With HSE06 hybrid DFT, we obtain for Cs2Os2O3(PO4)2 in R32 an atomic volume of 16.1 A^3/atom.
With r2SCAN meta-GGA, we obtain for cobalt silicide (Co3Si5) in P-6m2 an atomic volume of 12.8 A^3/atom.
With r2SCAN+rVV10, we obtain for indium niobium sulfide (In3NbS6) in P1 an atomic volume of 22.3 A^3/atom.
Calculations on monoclinic tungsten(IV) oxide with r2SCAN+U yield an atomic volume of 11.3 A^3/atom. In the lab, it shows a volume of 11.09 Å³/atom (diffraction).
With r2SCAN+rVV10, we obtain for Ag3PtSbTe4 in Pca21 an atomic volume of 25.1 A^3/atom.
Calculations on cadmium gallium zirconium oxide (CdGa2ZrO6) in C2/c with r2SCAN meta-GGA yield an atomic volume of 12.7 A^3/atom.
Calculations on magnesium nickel oxide (MgNiO2) in Pnnm with r2SCAN+U yield an atomic volume of 9.3 A^3/atom.
Calculations on vanadium tungsten oxide (VWO4) in Cmmm with r2SCAN+U yield an atomic volume of 10.9 A^3/atom.
With r2SCAN meta-GGA, we obtain for tungsten molybdenum nickel silicide (WMo2Ni3Si3) in Pnma an atomic volume of 12.6 A^3/atom.
With r2SCAN meta-GGA, we obtain for nickel nitride (Ni9N) in P312 an atomic volume of 10.2 A^3/atom.
With r2SCAN+U, we obtain for lithium vanadyl silicate in P4/nmm an atomic volume of 9.9 A^3/atom. When it is measured, the volume is 9.98 Å³/atom (293 K, diffraction).
With r2SCAN meta-GGA, we obtain for Nb11Tc7O52 in P3 an atomic volume of 17.4 A^3/atom.
Calculations on gallium titanium oxide (Ga3TiO6) in Cmcm with r2SCAN+U yield an atomic volume of 12.5 A^3/atom.
Calculations on BaHfO2(O2) in P42/mmc with r2SCAN+U yield an atomic volume of 13.1 A^3/atom.
Calculations on Ag2CoGe2Te5 in R-3m with r2SCAN+rVV10 yield an atomic volume of 24.2 A^3/atom.
With r2SCAN+rVV10, we obtain for rhodium indium antimonide (RhInSb2) in P21/c an atomic volume of 23.9 A^3/atom.
With r2SCAN+U, we obtain for lanthanum titanium osmium oxide (La13Ti10OsO42) in R3 an atomic volume of 12.4 A^3/atom.
Calculations on intermetallic TiTaCr in P4122 with r2SCAN meta-GGA yield an atomic volume of 15.7 A^3/atom.
With r2SCAN+rVV10, we obtain for Zn3Sb2P4 in P2 an atomic volume of 23.1 A^3/atom.
Calculations on scandium gallium titanium oxide (Sc2GaTiO5) in Pm with r2SCAN+U yield an atomic volume of 13.1 A^3/atom.
Calculations on iron monoarsenide in P63/mmc with r2SCAN meta-GGA yield an atomic volume of 15.1 A^3/atom. Measurements on FeAs (Pnma) find a volume of 13.81 Å³/atom (diffraction).
Calculations on (AsF3)(BF3) in P21 with r2SCAN+rVV10 yield an atomic volume of 13.9 A^3/atom.
Calculations on ordered LaBeGe0.5Si0.5 in P63mc with r2SCAN meta-GGA yield an atomic volume of 20.7 A^3/atom.
Calculations on bismuth indium niobium telluride (BiInNbTe5) in P1 with r2SCAN+rVV10 yield an atomic volume of 33.2 A^3/atom.